{"formula": "Sb2SSe2", "sg": "R3m", "xc": "rVV10", "remark": "doubtful: the gap is so narrow that the bands may be inverted", "directionally averaged hole effective mass (harmonic mean) [m_e]": 0.829}
{"formula": "K2NaNbSe4", "case": "(100)-oriented film, about 12 Å thick (on the ordered crystal's own axes)", "xc": "HISS+SOC", "conduction band minimum below the vacuum level [eV]": 3.67}
{"formula": "Nb5Al", "sg": "Cmmm", "case": "(010) surface, 20.4 Å film", "xc": "HSE06", "remark": "doubtful: it includes the strain energy of another functional's geometry", "γ_surf [J/m²]": 2.64}
{"formula": "TiRhAs", "sg": "F-43m", "xc": "r2SCAN", "polycrystalline longitudinal sound velocity [km/s]": 5.822, "aggregate shear-wave velocity V_S [km/s]": 2.862, "elastic-constant Debye temperature T_D [K]": 373.8}
{"formula": "Ta5Mo3", "sg": "C2/m", "xc": "HSE06", "mean density of states in a window of roughly ±0.2 eV centred on E_F [states/eV per atom]": 0.649}
{"formula": "rhombohedral perovskite lanthanum gallate", "xc": "SCAN+rVV10", "calculated maximum gap around the Fermi energy [eV]": 4.322, "calculated energy separation between the highest filled and lowest empty states [eV]": 4.322, "lab value": "LaGaO3 (orthorhombic perovskite, Pnma): band gap 4.4 eV"}
{"formula": "WAl", "case": "(001) film, about 12 Å thick ({100} on the underlying cubic axes), with Cu for the outermost Al", "xc": "WC", "mean density of states in a window of roughly ±0.2 eV centred on E_F [states/eV per atom]": 1.002}
{"formula": "Lu2TlF7", "sg": "Cmmm", "xc": "HSE06", "calculated smallest direct gap [eV]": 6.878}
{"formula": "KRbSe2O8F2", "sg": "P1", "xc": "HSE06", "remark": "doubtful: it includes the strain energy of another functional's geometry", "energy of mixing ΔE_mix (reference states: RbSeO4F and KSeO4F, both in space group P-1) [meV per atom]": 0.905}
{"formula": "ordered AlAs0.6Sb0.4", "sg": "R3m", "case": "(11-20) surface, 4.1 Å film", "xc": "LDA", "conduction band minimum below the vacuum level [eV]": 3.93}
{"formula": "Pt3Au", "sg": "Pmmm", "case": "(110) surface, 4.6 Å film", "xc": "PBEsol", "remark": "doubtful", "mean density of states in a window of roughly ±0.2 eV centred on E_F [states/eV per atom]": 1.800}
{"formula": "Ca2Pd2Au3", "sg": "C2/m", "xc": "r2SCAN+SOC", "remark": "doubtful: it includes the strain energy of another functional's geometry", "formation enthalpy [eV per atom]": -0.69}
{"formula": "InGa2B2Sb5", "sg": "R3m", "case": "(11-20) surface, 4.1 Å film", "xc": "r2SCAN", "calculated energy gap [eV]": 1.27}
{"formula": "TaRuPtPd", "sg": "Pmmm", "case": "neutral antisite Pd on the Pt sublattice (PdPt), 32-atom cell, from the pure elements", "xc": "PET-OMAD-S (machine-learned potential)", "defect formation energy [eV]": 0.46}
{"formula": "barium vanadium sulfide", "sg": "C222_1", "case": "(110) surface, 5.7 Å film", "xc": "HSE06", "remark": "doubtful: the result may have an error that comes from the set-up or the analysis", "VBM depth below vacuum [eV]": 4.84}
{"formula": "La2Pt6Zn", "case": "(0001)-oriented film, about 12 Å thick (on the ordered crystal's own axes)", "xc": "LDA", "mean density of states in a window of roughly ±0.2 eV centred on E_F [states/eV per atom]": 0.263}
{"formula": "InGa3Al2N6", "sg": "P31m", "case": "(10-10) surface, 9.6 Å film", "xc": "PET-MAD-S 1.6 (machine-learned potential)", "γ_surf [J/m²]": 2.11}
{"formula": "Cd2ZnSe3", "sg": "P3m1", "case": "(11-20) surface, 10.5 Å film", "xc": "r2SCAN+rVV10", "conduction band minimum below the vacuum level [eV]": 4.16}
{"formula": "Ge8S3Se3Te2", "sg": "Cm", "xc": "rVV10", "calculated maximum gap around the Fermi energy [eV]": 0.876, "calculated energy separation between the highest filled and lowest empty states [eV]": 0.876}
{"formula": "Mg2SeI2", "sg": "P-3m1", "case": "atomically thin sheet, 2 layers", "xc": "r2SCAN+D3(BJ)", "energy of cleavage [J/m²]": 0.23}
{"formula": "SrMnPdAs2", "sg": "I-4m2", "xc": "LDA+SOC", "calculated energy gap [eV]": 0.00}
{"formula": "Ti2CoCu2", "sg": "I4/mmm", "xc": "MACE-MPA-0 (machine-learned potential)", "volume [Å3/atom]": 13.5}
{"formula": "zinc selenide", "sg": "P4_2/mnm", "xc": "r2SCAN", "formation enthalpy [eV per atom]": -0.79, "lab value": "ZnSe (F-43m): formation enthalpy -164 kJ/mol (experimental value from handbooks)"}
{"formula": "Ag2Cu5Al5", "sg": "P3m1", "case": "neutral Ag monovacancy (VAg) (next to 9 Ag and 3 Al), 48-atom cell", "xc": "LDA", "mean density of states in a window of roughly ±0.4 eV centred on E_F [states/eV per atom]": 0.322}